Calculated properties

Formula  Space group  System  Method  Volume per atom [Å³ per atom]  lab value
Zr3AuN  Pm-3m  -  r²SCAN  18  -
La2NiPd3As4  C222  -  r²SCAN  19  -
Mg2TiAl  P4/mmm  -  HSE  18  -
CrB-type niobium monoboride  -  +1.5% biaxial strain in the (010) plane  r²SCAN  12  unstrained NbB (Cmcm): volume 11.39 Å³/atom (diffraction)
beta-gallium oxide  -  -  GFN1-xTB (tight binding)  11  volume 10.44 Å³/atom (273 K, diffraction)
Zr3NbGa2N2  P3m1  -  HISS  15  -
GeSb2Se2Te2  R-3m  -1% biaxial strain in the (10-10) plane  HSE  27  -
ordered Ba0.5Sr0.5HfO3  R3  at 10 GPa  GGA-PBEsol  14  -
Zr5In  Cmmm  -  PET-OMat-S (machine-learned potential)  23  -
LaGe2NbO8  I-4  -  HSE  11  -
Ca2Ir2AlSi  P4mm  -  PET-MAD-S 1.6 (machine-learned potential)  21  -
hafnium germanate (HfGeO4)  I41/a  -  MACE-MPA-0 (machine-learned potential)  11  volume 10.34 Å³/atom (diffraction)
vanadium digermanide (VGe2)  P6222  -  HSE  14  -
half-Heusler NbIrGe  F-43m  -  GGA-PBEsol  18  NbIrGe (Pnma): volume 15.52 Å³/atom (diffraction)
ordered Ga0.5Al1.5NAs  Cmm2  -  GGA-PBEsol  16  -
YTaAs  I4/mmm  +2.25% biaxial strain in the (001) plane  r²SCAN  21  -
ZrNiAgAl  P-3m1  -  r2SCAN+rVV10  16  -
Ca2SrI6  P-62m  -  vdW-DF2  40  -
HfMoGe2  Imm2  -  GGA-PBEsol  18  -
InGa3Al2Sb6  Cm  -  GGA-PBEsol  30  -
TaTiV2N4  Pmm2  -  optPBE-vdW  10  -
Hg4Zn3Se2Te5  R3m  +0.8% biaxial strain in the (11-20) plane  HSE  31  -
CaInVF6  P312  -  GGA-PBEsol  17  -
MgCd3Te2S2  Fmm2  -  OFR2  29  -